Simulation summary

1. TaW (Cmmm): RPBE mean atomic volume 17 A^3/atom
2. SbBN2 (Cmm2): rev-vdW-DF2 mean atomic volume 13 A^3/atom
3. hexagonal AsI2LuPb (P-6m2): r2SCAN+rVV10 mean atomic volume 44 A^3/atom
4. BaSrZr2O6 (Amm2), -1% biaxial strain in the (001) plane: DFT (PBEsol) mean atomic volume 14 A^3/atom
5. rhombohedral AsFZn2 (R3m), at 5 GPa: SevenNet-l3i5 (machine-learned potential) mean atomic volume 15 A^3/atom
6. tetragonal In2N7Sc5 (I-4m2): MACE-MPA-0 (machine-learned potential) mean atomic volume 15 A^3/atom
7. ferrite (elemental iron): MACE-MPA-0 (machine-learned potential) mean atomic volume 12 A^3/atom; vs expt.: volume 11.77 Å³/atom (300 K, diffraction)
8. orthorhombic Ge5Pb3 (Pmm2): DFT (PBEsol) mean atomic volume 29 A^3/atom
9. cubic calcium copper ruthenate (Im-3): MACE-MPA-0 (machine-learned potential) mean atomic volume 11 A^3/atom; vs expt.: volume 10.25 Å³/atom (diffraction)
10. Pd3Nb2S8 (Pbam), -2.25% biaxial strain in the (001) plane: DFT (PBE) mean atomic volume 21 A^3/atom
11. trigonal HfN3TaZr (P3m1): DFT (PBE) mean atomic volume 11 A^3/atom
12. trigonal Hg3S8Zn5 (P3m1): AM05 mean atomic volume 22 A^3/atom
13. orthorhombic Al4AsP3 (Amm2): DFT (PBE) mean atomic volume 22 A^3/atom
14. rhombohedral magnesium diiodide (R-3m): PBE+D3(BJ) mean atomic volume 34 A^3/atom; vs expt.: MgI2 (P-3m1): volume 34.18 Å³/atom (150 K, diffraction)
15. monoclinic CoO2Zn (Cm), -1% biaxial strain in the (001) plane: MACE-MPA-0 (machine-learned potential) mean atomic volume 12 A^3/atom
16. monoclinic GaN2OTa (C2/m): MACE-MPA-0 (machine-learned potential) mean atomic volume 12 A^3/atom
17. monoclinic WO3 (P21/c): DFT (PBEsol) mean atomic volume 14 A^3/atom; vs expt.: volume 13.24 Å³/atom (diffraction)
18. cubic actinium dihydride (Fm-3m), -1.5% uniaxial strain along [111]: DFT (PBEsol) mean atomic volume 16 A^3/atom
19. trigonal magnesium tin nitride (P3m1): MACE-MPA-0+D3(BJ) (machine-learned potential) mean atomic volume 14 A^3/atom
20. trigonal MoN2Nb (P-3m1), -1.5% biaxial strain in the (0001) plane: PET-MAD-S 1.6 (machine-learned potential) mean atomic volume 10 A^3/atom
21. Sr3TiRuO7 (I4mm), -3% biaxial strain in the (110) plane: DFT (PBEsol) mean atomic volume 12 A^3/atom
22. trigonal BrPSn (P3m1): r2SCAN+rVV10 mean atomic volume 27 A^3/atom
23. HfSnS2Se2 (P3m1): rVV10 mean atomic volume 25 A^3/atom
24. tetragonal niobium monoarsenide (I41md), +1% biaxial strain in the (110) plane: SCAN mean atomic volume 18 A^3/atom; vs expt.: unstrained NbAs (I41md): volume 17.39 Å³/atom (diffraction)